First-principles data

compound	space group	system	expt.	functional	remark	maximum zone-center phonon frequency (no LO-TO splitting) [cm-1]
ZnAl2O4 spinel	Fd-3m	-	highest zone-centre phonon 758 cm⁻¹ (single crystal, Raman)	PBE	without LO-TO splitting	739
Ca2ZrTiO6	P4/mmm	-	-	rigid-ion Morse (force field)	without LO-TO splitting	1025
B2 HfRu	Pm-3m	-	-	PBEsol	without LO-TO splitting	171
YPdScO4	I4mm	-	-	MACE-MPA-0 (machine-learned potential)	without LO-TO splitting	693
ordered Sr0.5Ca0.5	P4/mmm	-	-	PBE	without LO-TO splitting	138
CdPbSe2	R-3m	-	-	MACE-MPA-0 (machine-learned potential)	without LO-TO splitting	140
SnPtS4	P2/m	at 1 GPa	-	PET-OMat-S+D3(BJ) (machine-learned potential)	without LO-TO splitting	340
LiNbO2	P63/mmc	-0.5% biaxial strain in the (0001) plane	-	PBE	without LO-TO splitting	692
rock salt RbF	-	-	highest zone-centre phonon 156 cm⁻¹ (far-infrared reflection)	PBE	without LO-TO splitting	134
TlGaSSe	R3m	-	-	PBE	without LO-TO splitting	243
AgHF2	R-3m	-	-	RPBE	without LO-TO splitting	1504
BiSbSe3	R3m	-	-	LDA	without LO-TO splitting	199